DFT results

Measurements on CoCl2 (R-3m) find a = 3.544 Å (CdCl2 type). HSE06+D3 predicts that CdCl2-type cobalt dichloride (R-3m) (remark: D3 may have made this false) has a cell parameter a of 3.538 Å and a cell parameter along the c axis of 17.036 Å.
Experimentally, TlAsS2 (P21/c) has a band gap of 1.8 eV (lorandite). DD-RSH-CAM with spin-orbit coupling predicts that lorándite TlAsS2 (on the r2SCAN+rVV10 structure) has a calculated energy gap of 2.28 eV.
As measured, CdIn2Te4 (I-4) has a smallest direct gap of 1.25 eV. DD-r2SCANH with spin-orbit coupling predicts that defect chalcopyrite cadmium indium telluride (on the r2SCAN+rVV10 structure) has a calculated smallest valence-to-conduction band separation at the same k-point of 1.61 eV.
Experiment gives Cu2SnS3 (Cc) a = 6.653, b = 11.537, c = 6.665 Å (single crystal, single-crystal X-ray diffraction, on the paper's own axes). vdW-DF3-opt2 gives Cu2SnS3 (Cc) a cell parameter a of 6.659 Å, a b lattice parameter of 11.531 Å, a cell parameter along the c axis of 6.689 Å and a beta of 109.68 degrees.
SCAN predicts that MnP-type palladium monogermanide (Pnma) has a heat of formation of -0.53 eV atom⁻¹.
In experiments on Zn2SiO4 (R-3), the band gap is 5.4 eV (willemite). GGA-PBEsol gives willemite (zinc silicate) a calculated smallest valence-to-conduction band separation at the same k-point of 2.84 eV.
Experiment gives BaF2 (Fm-3m) a C44 of 25.3 GPa (frankdicksonite, single crystal, 298 K). r2SCAN+rVV10 gives fluorite-type barium fluoride an elastic stiffness c33 of 96.7 GPa, an elastic stiffness c44 of 26.7 GPa and an elastic stiffness c66 of 26.7 GPa.
In experiments on K4Ge(P2S6)2 (C2/c), the volume is 25.91 Å³/atom (293 K, diffraction). r²SCAN gives K4Ge(P2S6)2 (C2/c) a V/N of 26.7 Å^3/atom.
When Pb5S2I6 (C2/m) is measured, the optical gap is 2.0 eV (approximate value, reflection spectra). G₀W₀@r2SCAN gives Pb5S2I6 (C2/m) (on the r2SCAN+rVV10 structure) a calculated smallest valence-to-conduction band separation at the same k-point of 2.82 eV.
In experiments on CaMgSi2O6 (C2/c), the formation enthalpy is -3206.2 kJ/mol (diopside, 298 K). r²SCAN gives diopside (CaMgSi2O6) (C2/c) a heat of formation of -3.20 eV atom⁻¹.
In the lab, Tl2SnS3 (C2/m) shows a band gap of 1.44 eV (monoclinic). G₀W₀@r2SCAN gives Tl2SnS3 (C2/m) (on the r2SCAN+rVV10 structure) a calculated energy gap of 1.86 eV.
Experimentally, SnCl2 (Pnma) has a = 7.793, b = 4.43, c = 9.207 Å (diffraction, on the paper's own axes). r²SCAN gives PbCl2-type tin(II) chloride a cell parameter a of 8.043 Å, a b lattice parameter of 4.296 Å and a cell parameter along the c axis of 9.655 Å.
HSE gives SnP2S6 (R3) a heat of formation of -0.33 eV atom⁻¹.
PBE+D3 predicts that half-Heusler titanium nickel tin (F-43m) has a heat of formation of -0.55 eV atom⁻¹.
PBE+D3 predicts that chalcopyrite copper aluminium diselenide has a heat of formation of -0.57 eV atom⁻¹.
When Bi (R-3m) is measured, the C33 is 38.2 GPa (single crystal, 298 K, adiabatic), the C44 is 11.5 GPa (at 290 K, by ultrasonic pulse echo overlap, on a single crystal) and the C66 is 17.65 GPa (trigonal, single crystal). revPBE predicts that rhombohedral bismuth (R-3m) has an elastic stiffness c33 of 19.3 GPa, an elastic stiffness c44 of 6.7 GPa and an elastic stiffness c66 of 19.5 GPa.
vdW-DF2 predicts that spessartine (Mn3Al2Si3O12) has a Mn spin moment of 4.27 Bohr magnetons.
In the lab, NiFe2O4 (Fd-3m) shows a formation enthalpy of -1084 kJ/mol, or -1.6057 eV/atom (298 K). rev-vdW-DF2 gives inverse spinel NFO (Imma) a heat of formation of -1.28 eV atom⁻¹.
HSE06, corrected for spin-orbit coupling predicts that δ-cesium tin triiodide has a heat of formation of -1.01 eV atom⁻¹.
AM05 gives delta-Er2S3 (P21/m) a cell parameter a of 10.005 Å, a b lattice parameter of 3.940 Å, a cell parameter along the c axis of 17.305 Å and a beta of 98.66 degrees.
Experimentally, PbVO2(SeO3)F (Pbca) has a volume of 14.46 Å³/atom (293 K, diffraction). rVV10 predicts that PbVO2(SeO3)F (Pbca) has a V/N of 14.7 Å^3/atom.
As measured, Li4GeS4 (Pnma) has a volume of 18.59 Å³/atom (diffraction). HSEsol predicts that Li4GeS4 (Pnma) has a V/N of 18.1 Å^3/atom.
HSE predicts that TmFeO3 (Pnma) (on the r2SCAN structure) (remark: on the structure from r²SCAN) has an ion-clamped dielectric constant of 4.93.
Experimentally, K2Se (Fm-3m) has a formation enthalpy of -372.6 kJ/mol, or -1.287 eV/atom. r²SCAN predicts that antifluorite potassium selenide (Fm-3m) has a heat of formation of -1.30 eV atom⁻¹.
revPBE predicts that sulvanite copper niobium sulfide (P-43m) has a calculated energy gap of 1.67 eV.
In the lab, CuO (C2/c) shows a formation enthalpy of -157.3 kJ/mol (tenorite, 298 K). optB88-vdW gives monoclinic copper(II) oxide (C2/c) a heat of formation of -0.76 eV atom⁻¹.
Measurements on BiSeI (Pnma) find an optical gap of 1.28 eV (optical absorption). PBE0 gives BiSeI (bismuth selenoiodide) (Pnma) a calculated energy gap of 2.89 eV.
r2SCAN+U predicts that Mn5Si3O12 (Ia-3d) has a calculated energy gap of 1.29 eV.
HSEsol gives CaBi2 (Cmcm) a heat of formation of -0.62 eV atom⁻¹.
When NdFeO3 (Pnma) is measured, a = 5.584, b = 7.764, c = 5.453 Å (powder XRD, on the paper's own axes). revTPSS gives neodymium orthoferrite perovskite a cell parameter a of 5.622 Å, a b lattice parameter of 7.757 Å and a cell parameter along the c axis of 5.434 Å.
MS2 predicts that tetragonal ferrous selenide has a Fe spin moment of 2.83 Bohr magnetons.
vdW-DF-cx predicts that PbFeO(BO3) (Pnma) (remark: in its own antiferromagnetic order) has a net magnetization of 0.00 μ_B/atom.